DFT results

Compound & Symmetry & System & Theory & Remark & Highest Γ-point phonon frequency [cm⁻¹] & observed \\
\hline
AgBa2Br5 & C2/c & on the lattice of AgPb2Br5 & DFT (r2SCAN) & without LO-TO splitting & 160 & - \\
La$_3$YAs$_4$ & Cmmm & - & DFT (PBEsol) & without LO-TO splitting & 180 & - \\
Mo$_3$In & Pm-3n & - & PET-OMAD-S (machine-learned potential) & without LO-TO splitting & 249 & - \\
LiBiOSe & P4/nmm & (001) in-plane biaxial strain of -2.25% & DFT (PBEsol) & without LO-TO splitting & 482 & - \\
NaIBr2 & R-3m & - & SevenNet-l3i5 (machine-learned potential) & without LO-TO splitting & 157 & - \\
B19 MoRh & - & +2.4% [010] uniaxial strain & BEEF-vdW & without LO-TO splitting & 211 & - \\
NbS2 & R-3m & -1.5% biaxial strain in the (0001) plane, other dimensions held & HSE06+D3(BJ) & without LO-TO splitting & 447 & unstrained NbS2 (3-layer polytype, R3m): highest zone-centre phonon 450 cm⁻¹ (Raman spectroscopy) \\
BeCdSn$_2$P$_4$ & I-4 & - & DFT (PBEsol) & without LO-TO splitting & 541 & - \\